Simulation summary

Formula; Symmetry; System; Functional; Remark; Highest optical phonon frequency at Γ [cm⁻¹]; measured
In1 N4 Sc3; Pm-3m, no. 221; -; r2SCAN; without LO-TO splitting; 546; -
Al1 As2 Sc1; P4/mmm, no. 123; -; PBEsol; without LO-TO splitting; 268; -
wurtzite InSb; P63mc; -; MACE-MPA-0 (machine-learned potential); without LO-TO splitting; 173; InSb (F-43m): highest zone-centre phonon 179.5 cm⁻¹ (300 K, THz-TDS and far-FTIR reflectivity)
Bi1 Na2 Nb1 O6; R-3, no. 148; -; MACE-MPA-0 (machine-learned potential); without LO-TO splitting; 761; -
Re1 S1 Se1; P-3m1, no. 164; -; PBE+D3(BJ); without LO-TO splitting; 377; -
Nb1 Ta1 W2; Pmmm, no. 47; -; PBEsol; without LO-TO splitting; 256; -
Bi2 Se3; -; two-dimensional crystal; PBEsol; without LO-TO splitting; 185; -
Ag3SI; R3; -; vdW-DF-cx; without LO-TO splitting; 266; -
zinc-blende CdTe; F-43m; -0.75% biaxial strain in the (001) plane; PET-OMAD-S (machine-learned potential); without LO-TO splitting; 146; unstrained CdTe (F-43m): highest zone-centre phonon 141 cm⁻¹ (Raman scattering)
CuPt-ordered GaAlAs2; R3m, no. 160; -1.5% uniaxial strain along [0001]; PET-OMat-S+D3(BJ) (machine-learned potential); without LO-TO splitting; 369; -
InBGaAl2P5; R3m; -; PBEsol; without LO-TO splitting; 705; -
GaAlP2; P-4m2; +0.5% biaxial strain in the (001) plane; GFN1-xTB (tight binding); without LO-TO splitting; 390; -
Rb4HgP2; R-3m; on the lattice of K4HgP2; PBEsol; without LO-TO splitting; 342; -
Mg2 O3 Zn1; P-3m1, no. 164; -1.6% uniaxial strain along [0001]; r2SCAN; without LO-TO splitting; 640; -
InGaSSe; P-6m2; +1.5% biaxial strain in the (0001) plane; PBE+D3(BJ); without LO-TO splitting; 305; -
Al1 Ga1 N1 P1; R3m, no. 160; -; WC; without LO-TO splitting; 555; -